Calculated properties

ZrNiP2 (P4/nmm) / r2SCAN meta-GGA / volume 14 Å³ per atom
CaB₂C₂ (I4/mcm, No. 140) / r²SCAN+rVV10 / formation energy -0.4 eV per atom
sinhalite (MgAlO₄B) / r2SCAN meta-GGA / bulk modulus 170 GPa
Ba4TaN4 (P-1) / r2SCAN meta-GGA / density 6.27 g/cm³ / energy above competing phases 5 meV/atom / cohesive energy 4.98 eV/atom
Tl₂SiO₅ (Pnnm, No. 58) / r2SCAN meta-GGA / formation energy -1.5 eV per atom
Mg₄As₂O (I4/mmm, No. 139), start: r²SCAN / GW (G0W0@r²SCAN) / calculated band gap 2.4 eV
CoGa2Al (Cmcm) / r2SCAN meta-GGA / volume 14 Å³ per atom
ordered OsGe₀.₂₅Si₀.₇₅ (P2₁, No. 4) / r2SCAN meta-GGA / volume 14 Å³ per atom
W₃IrYSe₁₂ (P312, No. 149) / HSE06+D3 / calculated least direct gap 1.53 eV / calculated band gap with spin-orbit coupling 1.33 eV / density 4.74 g/cm³ / energy above competing phases 448 meV/atom
Zn₂BeSi₃As₆ (Pna2₁, No. 33) / r2SCAN meta-GGA / formation energy -0.3 eV per atom
YAl7Cr8Sb8O48 (Cmm2) / r²SCAN+U / density 5.51 g/cm³ / energy above competing phases 53 meV/atom
CuAlSi2P4 (P-42m) / HSE06 hybrid DFT / calculated least direct gap 1.22 eV
Zn₂Be (I4/mcm, No. 140) / r2SCAN meta-GGA / formation energy 0.1 eV per atom
spinel SnInCuS₄ (Imma, No. 74) / r2SCAN meta-GGA / density 4.85 g/cm³ / energy above competing phases -17 meV/atom / cohesive energy 3.65 eV/atom; vs experiment: SnInCuS4 (cubic, Fd-3m): density = 4.906 g/cm³ (calculated from X-ray cell)
CrB-type IrTh, (010) face / r2SCAN meta-GGA / surface energy 1.1 J/m²
HfRb₂SI₄ (P4/mmm, No. 123), (110) face, against: water / band alignment in G0W0 (on r²SCAN's bands) (remark: from the mean of two faces 0.8 eV apart; a learned potential puts a cut that couldn't be used 0.06 J/m² lower) / limiting margin for splitting neutral water by G0W0 at the most stable face 0.42 eV
BiSb₃Te₆ (R3m, No. 160) / HSE06 hybrid DFT / calculated least direct gap 0.59 eV / calculated band gap with spin-orbit coupling 0.08 eV; vs experiment: BiSb3Te6 (alloy, R-3m): band gap = 0.17 eV (FTIR absorption edge)
IrGe₄As₃ (P1, No. 1) / r²SCAN+rVV10 / density 7.41 g/cm³ / energy above competing phases 45 meV/atom / cohesive energy 4.33 eV/atom
KSn30MoSe32 (P1) / r²SCAN+rVV10 / volume 27 Å³ per atom
Zr₂ScC₃ (C2/m, No. 12) / DFT (PBEsol) / formation energy -0.7 eV per atom
BiPbKTeO₆ (R3̄, No. 148) / r²SCANh / magnetic moment 0.0 μB per atom
Ti₄S₅ (P6₃/mmc, No. 194) / r²SCAN+rVV10 (remark: the magnetic order is undecided) / largest atomic moment 0.52 μB / magnetisation 0.00 T / size of the spin polarisation at Fermi level 0.00 % / lead of parallel spins over the best other order -3 meV per magnetic atom
SrYZr8C3N7 (P2/m) / DFT (PBEsol) / volume 13 Å³ per atom
Mg3Nb2O8 (C2/m) / HSE06 hybrid DFT / calculated least direct gap 6.07 eV / calculated band gap with spin-orbit coupling 5.93 eV
Sn₄ZnPt₉Sc₅ (I4̄, No. 82) / r2SCAN meta-GGA / magnetic moment 0.0 μB per atom
Al₇Ni (Fm3̄m, No. 225), (100) face, spin-paired calculation / r2SCAN meta-GGA / surface energy 1.1 J/m²
AgY₄Na₃Se₆S₂ (P2/m, No. 10) / HSE06 hybrid DFT / calculated band gap with spin-orbit coupling 2.31 eV
Rh₃Ru₇La₁₀BaSi₈O (Amm2, No. 38) / r2SCAN meta-GGA (remark: the magnetic order is undecided) / magnetic moment 0.0 μB per atom
Ti₂₂N₂₉ (C2/m, No. 12) / r2SCAN meta-GGA / volume 10 Å³ per atom
Nb₆LiO₁₂ (P1̄, No. 2) / r2SCAN meta-GGA / volume 11 Å³ per atom
Ni₃Ca₂Sr (C2/m, No. 12) / r²SCAN+rVV10 / formation energy -0.1 eV per atom
PbBi₆O₂₀S₃ (P1̄, No. 2) / a fit to the RPA's screening (on r²SCAN's bands) / inverse range of the screening 1.34 Å⁻¹